Simulation summary

## LiBrF₆ (space group R3̄m)
hybrid DFT (HSE06) results
remark: doubtful: two programs disagree under PBEsol
volume: 17.5 Å³ per atom

## Ta₂ZrTiGe₂ (space group I4mm)
DFT (LDA) results
density of states within about 0.2 eV of the Fermi level: 0.537 states/eV per atom

## Pt3Au6ZnHg2 (space group Cmm2)
DFT-PBEsol results
density of states within about 0.4 eV of the Fermi level: 0.319 states/eV per atom
shear modulus (Hill average): 30.82 GPa
Young's modulus (Hill average): 87.01 GPa
highest zone-centre vibration of the computed cell: 161.8 cm⁻¹
energy of mixing from PtAu2Zn and PtAu2Hg in the P4mm structure: 12.98 meV/atom
Poisson's ratio (Hill average): 0.412

## PdTa (space group P4/nmm), +3% biaxial strain in the (001) plane
PET-OMat-S (machine-learned potential) results
lowest optical phonon at the zone centre (negative if imaginary): 117.6 cm⁻¹

## NbZrW (space group Imma)
DFT (LDA) results
density of states within about 0.2 eV of the Fermi level: 0.799 states/eV per atom

## AlMn₃Cr₂ (space group P4/mmm), +1.5% biaxial strain in the (001) plane
hybrid DFT (HSE06) results
density of states within about 0.2 eV of the Fermi level: 0.198 states/eV per atom
energy relative to the unstrained cell: 9.215 meV/atom
mean in-plane stress, positive in tension: 8.727 GPa

## NiWTi₂ (space group Fm3̄m), +1% uniaxial strain along [001]
MACE-MPA-0 (machine-learned potential) results
volume: 14.7 Å³ per atom

## Ga₂ScLa (space group P4/mmm), -0.5% uniaxial strain along [001]
DFT (r2SCAN) results
mean transverse strain: 0.161 %

## SiBiS₃ (space group P3̄1m)
r2SCAN+rVV10 results
volume: 24.4 Å³ per atom

## Bi₂GeO₅ (space group Cmc2₁)
MACE-MPA-0 (machine-learned potential) results
volume: 15.2 Å³ per atom
measured: volume 14.46 Å³/atom (diffraction)

## Tl₂LaAcSe₂S₂ (space group P2/m), +2.25% shear strain between [010] and [100]
DFT (r2SCAN) results
mean distance to the nearest neighbour: 3.046 Å
shortest distance from Ac to its first shell of neighbours: 2.992 Å
longest distance from Ac to its first shell of neighbours: 3.108 Å

## Ag2ZnSiS4 (space group Pc)
DD-r2SCANH results
computed band gap: 3.29 eV
measured: optical gap 3.28 eV

## Bi₂Al₅AsSb₂ (space group R3m)
DFT (r2SCAN) results
lowest optical phonon at the zone centre (negative if imaginary): 31.33 cm⁻¹

## CuS (space group P63mc)
DFT (LDA) results
volume: 16.6 Å³ per atom
measured: CuS (P63/mmc): volume 17.04 Å³/atom (diffraction)

## TiGeSi2O8 (space group Immm)
r2SCAN+D3(BJ) results
electron effective mass: 1.19 electron masses

## Hg₃MgSeTe₃ (space group R3m), -0.8% biaxial strain in the (0001) plane
hybrid DFT (HSE06) results
computed smallest direct gap: 0.190 eV
energy relative to the unstrained cell: 1.031 meV/atom
mean in-plane stress, positive in tension: -0.619 GPa

## ZnNi₂Sc₃ (space group P4/mmm)
TM results
density of states within about 0.2 eV of the Fermi level: 0.653 states/eV per atom

## ordered PbS₀.₈Se₀.₂ (space group C2/m), on the lattice of Ca5S4Se
DFT (r2SCAN) results
remark: doubtful: the gap is so narrow that the bands may be crossed or inverted
computed band gap: 0.09 eV

## BiAl₂SbTe₄ (space group P2/m), on the lattice of Al2BiAsTe4
DFT (r2SCAN) results
remark: without LO-TO splitting
highest zone-center phonon: 246 cm⁻¹

## AlIn₅P₄Sb₂ (space group P3m1), +1.5% uniaxial strain along [1-100], other dimensions held
DFT (r2SCAN) results
energy relative to the unstrained cell: 1.686 meV/atom
uniaxial stress, positive in tension: 1.387 GPa

## ZnAgCaSi₂ (space group I4̄m2)
HSEsol results
density of states within about 0.2 eV of the Fermi level: 0.152 states/eV per atom
shear modulus (Hill average): 53.98 GPa
Young's modulus (Hill average): 133.6 GPa
elastic constant C11: 149.9 GPa
elastic constant C12: 40.26 GPa
elastic constant C13: 53.68 GPa

## MgCdAl4O8 (space group F-43m)
DFT (r2SCAN) results
remark: without LO-TO splitting
highest zone-center phonon: 836 cm⁻¹

## CrB-type YGe (space group Cmcm), +0.8% biaxial strain in the (001) plane
hybrid DFT (HSE06) results
lowest optical phonon at the zone centre (negative if imaginary): 107.8 cm⁻¹

## Mn2CoSn3 (space group Cmmm)
LDA (VWN) results
remark: doubtful: the result may owe much to the strain of another method's geometry
density of states within about 0.2 eV of the Fermi level: 0.951 states/eV per atom
spin polarisation near the Fermi level: -36.80 %
largest spin moment on one atom: 2.435 μB

## ordered In₀.₂Ga₀.₈As (space group I4̄m2)
GFN1-xTB (tight binding) results
lowest optical phonon at the zone centre (negative if imaginary): 29.40 cm⁻¹

## Al₃Pd₄La (space group R3̄m)
SG4 results
volume: 17.3 Å³ per atom

## AlPbO3 (space group P-31m)
DFT (r2SCAN) results
remark: without LO-TO splitting
highest zone-center phonon: 687 cm⁻¹

## Al₅N₂P₂Sb (space group R3m)
DFT (r2SCAN) results
volume: 17.3 Å³ per atom

## In2GaAsBi2 (space group Cm)
DFT-PBEsol results
formation energy: 0.03 eV per atom

## RhMo₃ (space group Pm3̄n), on the lattice of Nb3Rh
PBEsol+DMFT results
largest lasting moment of a d shell in the paramagnet: 0.187 μB
largest instantaneous moment of a d shell: 1.821 μB
mass enhancement of the quasiparticles: 1.206

## CdCa₂TeO₆ (space group Fm3̄m)
hybrid DFT (HSE06) results
computed band gap: 3.54 eV
measured: CdCa2TeO6 (P21/c): band gap 3.9 eV (powder, diffuse reflectance)

## CsRbK2ZnSb2 (space group R3m), on the lattice of CsRbK2ZnAs2
hybrid DFT (HSE06) results
computed smallest direct gap: 1.786 eV